First-principles data

crystal; symmetry; system; measured; theory; result
Sr2HfTiO6; Fm-3m; +1.6% biaxial strain in the (111) plane; -; GGA-PBE; "unit cell dimension a 8.133 Å; mass per unit volume 6.147 g/cm³; mean nearest-neighbor separation 2.164 Å; shortest O nearest-neighbour distance 1.986 Å; maximum first-shell O–neighbour separation r_max 2.081 Å; lattice strain perpendicular to the (111) planes -1.112 %"
TiWO₅; Pmn2₁; -; -; r²SCAN; "unit cell dimension a 3.792 Å; lattice constant b 3.873 Å; c-axis lattice parameter 12.58 Å; mass per unit volume 5.604 g/cm³; mean nearest-neighbor separation 1.810 Å; shortest W nearest-neighbour distance 1.764 Å"
Fe₂GaAs; P2₁; +2% equibiaxial strain in (001); -; LDA; "unit cell dimension a 4.632 Å; lattice constant b 4.630 Å; c-axis lattice parameter 4.502 Å; mass per unit volume 8.821 g/cm³; mean nearest-neighbor separation 2.312 Å; shortest Ga nearest-neighbour distance 2.386 Å"
Zr₄Fe₆CoSi₆; Im3̄m; -; -; GGA-PBE; unit cell dimension a 7.769 Å
thortveitite-type In₂Ge₂O₇; C2/m; -; a = 6.647, b = 8.773, c = 4.918 Å (300 K, X-ray diffraction, on the paper's own axes); r²SCAN; "unit cell dimension a 6.707 Å; lattice constant b 8.842 Å; c-axis lattice parameter 4.955 Å; mass per unit volume 5.636 g/cm³; mean nearest-neighbor separation 1.818 Å; β (conventional cell) 102.4 degrees"
marcasite FeS₂; -; -; a = 4.445, b = 5.425, c = 3.386 Å (diffraction, on the paper's own axes), density 4.92 g/cm³ (marcasite, specific gravity); GGA-PBE; "unit cell dimension a 4.437 Å; lattice constant b 5.411 Å; c-axis lattice parameter 3.390 Å; mass per unit volume 4.895 g/cm³; mean nearest-neighbor separation 2.228 Å; shortest S nearest-neighbour distance 2.228 Å"
Al₂PBi; R3̄m; -1.2% equibiaxial strain in (0001); -; GGA-PBEsol; "unit cell dimension a 3.646 Å; c-axis lattice parameter 21.13 Å; mass per unit volume 6.020 g/cm³; mean nearest-neighbor separation 2.635 Å; shortest Bi nearest-neighbour distance 3.012 Å; maximum first-shell Bi–neighbour separation r_max 3.012 Å"
Sn₂Si₄CGe₅; Cm; at 2 GPa; -; r²SCAN; "unit cell dimension a 20.37 Å; lattice constant b 3.846 Å; c-axis lattice parameter 6.793 Å; mass per unit volume 4.795 g/cm³; mean nearest-neighbor separation 2.297 Å; shortest Sn nearest-neighbour distance 2.232 Å"
Cu₂InAlO₄; C2/m; -; -; GGA-PBEsol; "unit cell dimension a 11.50 Å; lattice constant b 3.047 Å; c-axis lattice parameter 5.409 Å; mass per unit volume 5.893 g/cm³; mean nearest-neighbor separation 1.884 Å; β (conventional cell) 98.25 degrees"
L12 Fe₃Pd; -; ferromagnetic; Fe3Pd (Pm-3m): a = 3.818 Å (diffraction); GGA-PBE; "unit cell dimension a 3.729 Å; mass per unit volume 8.771 g/cm³; mean nearest-neighbor separation 2.637 Å"
RbC₈; P6/mmm; [0001] axis strained uniaxially by -2%; -; LDA; "unit cell dimension a 4.936 Å; c-axis lattice parameter 5.399 Å; mass per unit volume 2.647 g/cm³; mean nearest-neighbor separation 1.606 Å; shortest C nearest-neighbour distance 1.425 Å; maximum first-shell C–neighbour separation r_max 1.425 Å"
In2PAs; P-4m2; -; -; GGA-PBE; "unit cell dimension a 4.294 Å; c-axis lattice parameter 6.076 Å; mass per unit volume 4.973 g/cm³; mean nearest-neighbor separation 2.615 Å"
Heusler LiAg₂In; Fm3̄m; -; a = 6.57 Å (diffraction); GGA-PBE; "unit cell dimension a 6.642 Å; mass per unit volume 7.649 g/cm³; mean nearest-neighbor separation 2.876 Å"
In₃Ag₅O₄; Cm; -; -; GGA-PBEsol; "unit cell dimension a 6.471 Å; lattice constant b 6.673 Å; c-axis lattice parameter 10.36 Å; mass per unit volume 7.083 g/cm³; mean nearest-neighbor separation 2.087 Å; β (conventional cell) 96.68 degrees"
FeCoMn₄O₈; F4̄3m; -; -; PBE+U; unit cell dimension a 8.585 Å
ZrTaTi₂Si₄; Cmmm; -1.5% equibiaxial strain in (001); -; GGA-PBEsol; "unit cell dimension a 7.236 Å; lattice constant b 8.797 Å; c-axis lattice parameter 3.821 Å; mass per unit volume 6.558 g/cm³; mean nearest-neighbor separation 2.623 Å; shortest Ta nearest-neighbour distance 2.593 Å"